Simulation summary

GeHfO6Sr2 in Fm-3m, #225
functional: PBE
remark: without LO-TO splitting
ω_max(Γ): 819 cm^-1

BeGeBi2 in R3m
functional: MACE-MPA-0 (machine-learned potential)
remark: without LO-TO splitting
ω_max(Γ): 344 cm^-1

3R-MoSSe, -3% biaxial strain in the (0001) plane, other dimensions held
functional: GFN1-xTB (tight binding)
remark: doubtful: it relaxed to a cell whose proportions differ from the given one's by over 8%; without LO-TO splitting
ω_max(Γ): 377 cm^-1
observed: MoSSe (Janus 2H-type monolayer, P3m1): highest zone-centre phonon 444 cm⁻¹ (monolayer, 10 K, Raman)

Te4TiZr, nanosheet
functional: PBEsol
remark: without LO-TO splitting
ω_max(Γ): 248 cm^-1

Sr4Bi2O in I4/mmm
functional: SevenNet-l3i5 (machine-learned potential)
remark: without LO-TO splitting
ω_max(Γ): 278 cm^-1

NiPt2 in Fm-3m
functional: PBE
remark: without LO-TO splitting
ω_max(Γ): 263 cm^-1

Ge2P2Te, nanosheet
functional: MACE-MPA-0 (machine-learned potential)
remark: without LO-TO splitting
ω_max(Γ): 325 cm^-1

BaO6SnZr2 in Pmm2, #25
functional: MACE-MPA-0 (machine-learned potential)
remark: without LO-TO splitting
ω_max(Γ): 669 cm^-1

BrFeNiP, nanosheet, -0.8% uniaxial strain in its plane, at right angles to a shortest lattice vector
functional: PET-OMat-S (machine-learned potential)
remark: without LO-TO splitting
ω_max(Γ): 373 cm^-1

AlGaIn2O6 in P-6m2, #187
functional: LDA
remark: without LO-TO splitting
ω_max(Γ): 737 cm^-1

delta-AuSn in P63/mmc
functional: PBE
remark: doubtful: the differences between the cells may be largely numerical noise or rounding; without LO-TO splitting
ω_max(Γ): 151 cm^-1

matlockite-type ClFSr, +3% uniaxial strain along [100], other dimensions held
functional: PBEsol
remark: without LO-TO splitting
ω_max(Γ): 300 cm^-1

TaNb2N3 in R32, -3% biaxial strain in the (0001) plane, other dimensions held
functional: PET-MAD-S 1.6 (machine-learned potential)
remark: without LO-TO splitting
ω_max(Γ): 632 cm^-1

CdMoO6Si in P312, #149
functional: vdW-DF-C09
remark: without LO-TO splitting
ω_max(Γ): 785 cm^-1

Mg2O4Si in P-3m1, #164, +1% uniaxial strain along [0001]
functional: MACE-MPA-0 (machine-learned potential)
remark: without LO-TO splitting
ω_max(Γ): 902 cm^-1
observed: unstrained Mg2O4Si (Fd-3m): highest zone-centre phonon 834 cm⁻¹ (Raman)

Al3Co in Pm-3m, #221, +3% uniaxial strain along [111], other dimensions held
functional: MEAM (force field)
remark: without LO-TO splitting
ω_max(Γ): 394 cm^-1

LaGaO3 in Pm-3m, at 2 GPa
functional: PBEsol
remark: without LO-TO splitting
ω_max(Γ): 671 cm^-1

wurtzite AlP in P63mc, +1% biaxial strain in the (0001) plane
functional: GFN1-xTB (tight binding)
remark: without LO-TO splitting
ω_max(Γ): 359 cm^-1

AlBN2 in R3m, #160
functional: PBEsol
remark: without LO-TO splitting
ω_max(Γ): 1022 cm^-1

half-Heusler LuPtSb in F-43m
functional: CHGNet 0.3.0 (machine-learned potential)
remark: without LO-TO splitting
ω_max(Γ): 110 cm^-1

Sb5Sn in R32, #155
functional: LDA
remark: without LO-TO splitting
ω_max(Γ): 104 cm^-1

GeHgMgO6Sn in R3, #146
functional: SevenNet-l3i5 (machine-learned potential)
remark: without LO-TO splitting
ω_max(Γ): 612 cm^-1

P2W in P6_3/mmc, #194
functional: PET-OMAD-S (machine-learned potential)
remark: without LO-TO splitting
ω_max(Γ): 527 cm^-1
observed: P2W (C2/m): highest zone-centre phonon 508 cm⁻¹ (single crystal, Raman scattering)

MoSe2, nanosheet, -1.2% uniaxial strain in its plane, at right angles to a shortest lattice vector
functional: PET-OMat-S (machine-learned potential)
remark: without LO-TO splitting
ω_max(Γ): 347 cm^-1